First-principles data

| crystal | space group | case | experimental value | theory | remark | result |
|---|---|---|---|---|---|---|
| rhombohedral ordered Ga0.375Al0.625As0.5P0.5 | R3m | - | - | DFT (r2SCAN) | - | lowest ω_opt(Γ) (< 0 if imaginary) 38.63 cm⁻¹; directionally averaged lattice thermal conductivity κ_L at 300 K 32.41 W/mK; in-plane (⊥ c) lattice thermal conductivity at 300 K 39.84 W/mK; lattice thermal conductivity parallel to c (300 K) 17.54 W/mK; average lattice thermal conductivity of the isotopically pure crystal at 300 K 32.85 W/mK |
| monoclinic Pt2Ir | C2/m | - | - | PBEsol+SOC | - | D(E) averaged from about 0.4 eV below to about 0.4 eV above E_F 1.380 states/eV per atom |
| monoclinic SnTiSe2Te2 | C2/m | in the unit cell of HfSnSe2Te2 | - | DFT-PBEsol | without LO-TO splitting | highest optical phonon frequency at Γ 238 cm⁻¹ |
| rhombohedral ordered InP0.6As0.4 | R3m | - | - | PET-MAD-S 1.6 (machine-learned potential) | - | Voigt–Reuss–Hill shear modulus 27.16 GPa; Young's modulus (Voigt–Reuss–Hill average) 70.98 GPa; elastic stiffness coefficient c11 103.7 GPa; elastic stiffness coefficient c12 42.75 GPa; elastic stiffness coefficient c13 36.55 GPa; elastic stiffness coefficient c33 111.7 GPa |
| rhombohedral ordered Hg0.4Zn0.6Se0.8Te0.2 | R3m | 2 GPa | - | BEEF-vdW | - | lowest ω_opt(Γ) (< 0 if imaginary) 11.18 cm⁻¹ |
| trigonal Cs3H2F | P-3m1 | - | - | DFT (r2SCAN) | - | V/N 30 A^3/atom |
| orthorhombic Mn2YSi2 | Fmmm | - | Mn2YSi2 (I4/mmm): ordered moment 2.4 μB (for Mn) | r2SCAN+SOC | - | D(E) averaged from about 0.4 eV below to about 0.4 eV above E_F 0.547 states/eV per atom; largest on-site spin moment 2.469 μ_B; maximum absolute local orbital moment 0.011 μ_B |
| rhombohedral NiIr4Si2 | R-3m | +4.5% biaxial strain parallel to (0001) | - | PET-OMAD-S (machine-learned potential) | - | E_strain 69.95 meV atom⁻¹; mean in-plane stress (negative in compression) 17.44 GPa |
| tetragonal Ni3Zr5 | P4/mmm | in the unit cell of Ti5Ni3 | - | DFT (r2SCAN) | - | lowest ω_opt(Γ) (< 0 if imaginary) 62.21 cm⁻¹ |
| tetragonal barium sulfate | I4_1/amd | - | - | DFT-PBEsol | - | elastic stiffness coefficient c11 102.3 GPa; elastic stiffness coefficient c12 10.25 GPa; elastic stiffness coefficient c13 42.81 GPa; elastic stiffness coefficient c33 176.2 GPa; elastic stiffness coefficient c44 20.35 GPa |
| orthorhombic Ga3P2As | Imm2 | - | - | MS0 | - | E_form -0.4 eV/atom |
| tetragonal AlBP2 | P-4m2 | 8 GPa | - | DFT-PBEsol | without LO-TO splitting | highest optical phonon frequency at Γ 706 cm⁻¹ |
| rhombohedral Sn2NiBa | R-3m | - | - | GAM | - | theoretical E_g 0.0 eV |
| CrB-type yttrium monosilicide | - | -1.5% biaxial strain parallel to (100) | - | DFT-PBEsol | without LO-TO splitting | highest optical phonon frequency at Γ 369 cm⁻¹ |
| monoclinic Sn2Cu2Eu | C2/m | in the unit cell of CaCu2Sn2 | - | hybrid DFT (HSE06) | doubtful | D(E) averaged from about 0.2 eV below to about 0.2 eV above E_F 0.307 states/eV per atom |
| monoclinic ordered Rb3AuI0.5Br1.5 | C2 | in the unit cell of Cs6Au2IBr3 | - | DFT (r2SCAN) | - | average nearest-neighbor distance ⟨d_NN⟩ 3.625 Å; mean Rb-site bond distance (CN = 6) 3.695 Å |
| orthorhombic boron nitride | Fmm2 | under +6.75% shear between [001] and [100] | BN (hexagonal (layered), P63/mmc): smallest direct gap 6.42 eV (film, 300 K, photocurrent excitation spectroscopy) | hybrid DFT (HSE06) | - | theoretical minimum vertical band gap 5.920 eV |
| hexagonal Au2ZrMg | P6_3/mmc | - | - | DFT (r2SCAN) | - | intrinsic resistivity at 300 K 71 μΩ·cm |
| cubic ZnCuHfMg | F-43m | - | - | DFT (r2SCAN) | doubtful: two programs disagree under PBEsol | intrinsic resistivity at 300 K 13 μΩ·cm |
| rhombohedral ordered Ga0.4Al0.6P0.4Sb0.6 | R3m | 1.5 GPa | - | DFT (r2SCAN) | - | V/N 25 A^3/atom |
| hexagonal ordered Si0.5Ge0.5 | P6_3mc | - | - | PBE0-1/3 | - | lowest ω_opt(Γ) (< 0 if imaginary) 70.23 cm⁻¹ |
| tetragonal AgSr2 | I4/mmm | - | - | hybrid DFT (HSE06) | doubtful | D(E) averaged from about 0.2 eV below to about 0.2 eV above E_F 0.784 states/eV per atom |
| wurtzite zinc sulfide | P6_3mc | -1% biaxial strain parallel to (10-10) | unstrained ZnS (2H, P63mc): band gap 3.91 eV (2 K, gap at Gamma) | vdW-DF2 | - | theoretical E_g 1.6 eV |
| rock-salt titanium carbide | Fm-3m | +2% strain along [111], no Poisson relaxation | - | DFT (LDA) | without LO-TO splitting | highest optical phonon frequency at Γ 548 cm⁻¹ |
| monoclinic Cd2PbSeTe2 | Cm | +0.75% uniaxial strain parallel to [010] | - | DFT-PBEsol | - | theoretical minimum vertical band gap 1.433 eV |
| cubic Fe4MnSc | F-43m | - | - | DFT (LDA) | doubtful: it includes the strain energy of another functional's geometry | E_form 0.1 eV/atom |
| orthorhombic NbBaO3 | Cmmm | in the unit cell of SrNbO3 | - | HISS | - | D(E) averaged from about 0.4 eV below to about 0.4 eV above E_F 0.202 states/eV per atom |
| rhombohedral HfTeH2 | R-3m | - | - | rVV10 | - | V/N 15 A^3/atom |
| LiRuF6 | P312 | - | - | DD-PBE0 | - | theoretical E_g 6.0 eV |
| orthorhombic AsOF | Pna2_1 | - | - | r2SCAN50 | - | theoretical E_g 8.4 eV |
| trigonal ordered GaAs0.5Sb0.5 | P3m1 | 8 GPa | GaAs0.5Sb0.5 (alloy, F-43m) at ambient pressure: band gap 0.81 eV | r2SCAN0 | - | theoretical E_g 1.2 eV |
| rhombohedral InAg2NaCl6 | R3 | - | - | DFT-PBEsol | - | V/N 24 A^3/atom |